crystal  space group  lab value  theory  remark  net magnetization [μ_B/atom]
EuPd2Si2  I4/mmm  -  r²SCAN+rVV10  in its own antiferromagnetic order  0.0
monoclinic europium oxysulfate  C2/c, no. 15  -  AM05  -  1.3
skutterudite CeRu4Sb12  -  -  r²SCAN+D4  in its own antiferromagnetic order  0.0
olivine lithium iron(II) phosphate  -  saturation moment per atom 0.6286 μB (orthorhombic olivine, single crystal, in a saturating field, 5 K, pulsed-field magnetization)  vdW-DF2  in its own antiferromagnetic order  0.0
rock-salt NbC  Fm-3m  -  MS2  -  0.0
CdCl2-type manganous chloride  -  -  PBEsol  in its own antiferromagnetic order  0.0
FeSi-type cobalt monosilicide  -  -  r²SCAN-L  -  0.0
tetragonal manganese germanium diarsenide  I-42d, no. 122  -  BLYP  in its own antiferromagnetic order  0.0
orthorhombic BaFe2Se3  Pnma, no. 62  -  BLYP  in its own antiferromagnetic order  0.0
cubic europium hexaboride  Pm-3m, no. 221  saturation moment per atom 1 μB (cubic hexaboride)  AM05  in its own antiferromagnetic order  0.0
B2 RuAl  Pm-3m  -  r²SCAN+D4  -  0.0
Ni2In-type MnPtGa  -  saturation moment per atom 0.8767 μB (Ni2In type, powder, 4 K, VSM magnetometry)  LDA  -  1.1
CdCl2-type NiI2  R-3m  -  revTPSS  it relaxed far from the starting structure  0.7
pyrite-type ruthenia  -  -  rev-vdW-DF2  -  0.0
C15 HfCo2  -  -  r²SCAN0  in its own antiferromagnetic order  0.0
hexagonal CeCo3B2  P6/mmm, no. 191  -  PBEsol  -  0.0
orthorhombic Cs2AgF4  Cmce, no. 64  saturation moment per atom 0.1143 μB (K2NiF4-type layered perovskite, powder, 5 K, field-magnetization scan)  PBEsol  in its own antiferromagnetic order  0.0
rutile-type iron difluoride  -  FeF2 (amorphous): saturation moment per atom 1.3 μB (film, approximate; saturated at high field, below 21 K, magnetization)  OFR2  in its own antiferromagnetic order  0.0
lacunar spinel GaV4Se8  F-43m  GaV4Se8 (rhombohedral distorted lacunar spinel, R3m): saturation moment per atom 0.06538 μB (1.8 K, SQUID magnetometry)  r²SCAN0  -  0.5
orthorhombic Pb2(VO)3(SeO3)5  Pnma, no. 62  -  r²SCAN+D4  in its own antiferromagnetic order  0.0
orthorhombic GdScS3  Pnma, no. 62  -  r²SCAN+D4  in its own antiferromagnetic order  0.0
tetragonal pentamolybdenum trisilicide  -  -  rVV10  -  0.0
EuSe2  I4/mcm  saturation moment per atom 2.333 μB (tetragonal, single crystal, in a saturating field, 2 K, isothermal magnetisation)  BEEF-vdW  -  2.3
A15 vanadium-gallium  -  -  AM05  -  0.0
monoclinic NaCrSi2O6  C2/c, no. 15  -  vdW-DF3-opt2  in its own antiferromagnetic order  0.0
trigonal EuZn2P2  P-3m1, no. 164  saturation moment per atom 1.4 μB (trigonal anti-La2O3 (CaAl2Si2) type, single crystal, in a saturating field, magnetisation versus field)  B3LYP  -  1.4
orthorhombic molybdenum(III) bromide  Pmmn, no. 59  -  r²SCAN+U+rVV10  in its own antiferromagnetic order  0.0
L12 TmPt3  -  -  optB88-vdW  4f moments left out  0.0
orthorhombic LuFeO3  Pnma  saturation moment per atom 0.0108 μB (orthoferrite, in a saturating field, weak ferromagnetic moment of canted antiferromagnet)  AM05  in its own antiferromagnetic order  0.0
B2 LuIr  -  -  BEEF-vdW  -  0.0
orthoferrite samarium ferrite  Pnma, no. 62  saturation moment per atom 0.0082 μB (orthoferrite, in a saturating field, weak ferromagnetic moment of canted antiferromagnet)  BEEF-vdW  in its own antiferromagnetic order; 4f moments left out  0.0
red bronze KMo3O9  C2/m, no. 12  -  r²SCAN  -  0.0